Ag2O4PRb (I-42m)
functional: HSE06
calculated energy gap: 2.7 eV

Cd4SnBi4 intermetallic (I-4)
functional: r²SCAN
calculated smallest direct gap: 0.21 eV

As2NaO7Sc (C2)
functional: r²SCAN
density: 3.81 g/cm^3
energy above the convex hull of competing phases: -31 meV/atom
energy of cohesion: 4.91 eV/atom

cubic perovskite MnO3Sr, start: r²SCAN
functional: spin-polarised G₀W₀@r2SCAN (with PBEsol+U's spin-orbit coupling added)
spin–orbit-corrected G₀W₀(r²SCAN) bandgap: 2.14 eV
splitting between majority- and minority-spin CBMs in r²SCAN-based G0W0 with spin-orbit interaction: 0.00 eV
energy of the lowest unoccupied d level above the conduction band minimum (G0W0 on r2SCAN, with SOC): 0.00 eV

calcium thorium fluoride (CaThF6) (P-6m2)
functional: r²SCAN
net magnetization: 0.0 μB per atom

lithium nickel silicide (LiNi2Si2) (P4/nmm)
functional: r²SCAN
calculated energy gap: 0.0 eV

terbium iridium beryllium silicide (TbIrBe2Si) (I4mm)
functional: PBE
density: 8.71 g/cm^3
energy above the convex hull of competing phases: 195 meV/atom
Fermi-level density of states: 0.39 per eV per atom

Hf5TaFeIn intermetallic (P4mm)
functional: r²SCAN
calculated energy gap: 0.0 eV

nickel phosphide (NiP2) (Pnnm)
functional: r²SCAN
cell volume per atom: 14 Å^3/atom
measured: NiP2 (C2/c): volume = 14.59 Å³/atom (diffraction)

Ca3MnNi8 intermetallic (R3m)
functional: r²SCAN
maximum on-site magnetic moment: 3.66 μB
volume magnetization μ0M: 0.44 T
modulus of the electron spin polarization P(EF): 45 %
energy change from FM to the most stable non-FM ordering: 17 meV per magnetic atom

mercury manganese sulfide (HgMnS2) (I-42d)
functional: r2SCAN+rVV10 fit to orders, mean field
mean-field Néel temperature T_N from energy mapping: 403 K

manganese niobium oxide (Mn3Nb6O11) (P-3m1)
functional: r²SCAN
density: 6.13 g/cm^3
energy above the convex hull of competing phases: -40 meV/atom
energy of cohesion: 6.35 eV/atom